Computed values

We ran PBE0@PBE on a (11$\bar{2}$0)-oriented surface of ordered InP$_{0.5}$As$_{0.5}$ (P3m1, #156) (6.3 Å film) and found that its theoretical electronic band gap is 2.35 eV.

When W$_{3}$Mo$_{2}$Ru (Amm2, #38) is calculated with TPSS, the theoretical electronic band gap is 0.00 eV.

We ran PBE on a (0001)-oriented surface of β-MoSi$_{2}$ (P6$_{2}$22, #180) (11.0 Å film) and found that its E$_{surf}$ is 2.01 J/m2.

When a (100)-oriented surface of ordered Hf$_{0.5}$Ti$_{0.5}$Ge$_{0.5}$Si$_{1.5}$ (C2, #5) (6.4 Å film) is calculated with PBE, the work function is 4.18 eV.

We ran RPBE on CaMnSi (P4/nmm, #129) and found that its density of states within about 0.4 eV of the Fermi energy is 0.695 states/eV per atom, its spin polarisation of the electronic states near the Fermi level is -20.16 % and its largest atomic spin magnetic moment is 2.090 μB. In the lab, CaMnSi (P4/nmm) shows an ordered moment of 3.3 μB (for Mn, roughly, by neutron diffraction).

When a neutral Se-on-Sn antisite in HfSnS3Se (P3m1) (24-atom cell, from the pure elements) is calculated with optB86b-vdW (remark: doubtful: it includes the strain energy of another functional's geometry), the formation enthalpy is 2.21 eV.

When ordered Sn$_{0.5}$Si$_{0.25}$Ge$_{0.25}$SSe (C2, #5) is calculated with PBEsol+D3(BJ) (remark: doubtful: it includes the strain energy of another functional's geometry), the mixing enthalpy with respect to C2 SnGeS$_{2}$Se$_{2}$ and C2 SnSiS$_{2}$Se$_{2}$ is 0.646 meV/atom.

We ran PET-OMat-S (machine-learned potential) on Bi substituting for Se in ScVSe2Te2 (P-6m2) (1 in 8) (remark: doubtful: it includes the strain energy of another functional's geometry) and found that its energy of substitution is 1.21 eV.

We ran MACE-MPA-0 (machine-learned potential) on neutral antisite Ga on the Al sublattice (Ga$_{Al}$) (next to 10 Al and 2 Ga) in GaAl$_{6}$ (C2/m, #12) (35-atom cell, Al-rich) and found that its formation enthalpy is 0.00 eV.

We ran rev-vdW-DF2 on ordered W$_{0.5}$Mo$_{0.5}$S$_{0.5}$Se$_{1.5}$ (P3m1, #156) and found that its a is 3.268 Å and its lattice parameter c is 12.87 Å.

When a (11$\bar{2}$0)-oriented surface of ordered Cd$_{0.5}$Zn$_{0.5}$O (R3m, #160) (8.4 Å film) is calculated with PBE+D3(BJ), the theoretical lowest direct bandgap is 0.878 eV.

We ran PBEsol on a neutral O monovacancy (V$_{O}$) (site 3 of 3) in theta-Al$_{2}$O$_{3}$ (30-atom cell, O-rich) and found that its formation enthalpy is 6.81 eV.

When a (100)-oriented surface of Pb$_{3}$CdTe$_{4}$ (C2/m, #12) (21.9 Å film) is calculated with HSE06@PBE, the theoretical lowest direct bandgap is 1.113 eV.

We ran r2SCAN on a (110)-oriented surface of rock-salt RbBr (Fm$\bar{3}$m, #225) (4.8 Å film) (remark: doubtful: it includes the strain energy of another functional's geometry) and found that its E$_{surf}$ is 0.21 J/m2.

We ran PBE on the (0001) surface of NiSi2 (P-3m1) (21.2 Å film) (remark: doubtful: it includes the strain energy of another functional's geometry) and found that its E$_{surf}$ is 1.44 J/m2.

When a sheet of BaSnF4 (P4/nmm) (1 layer) is calculated with PBE+D3, the ionisation energy is 5.44 eV.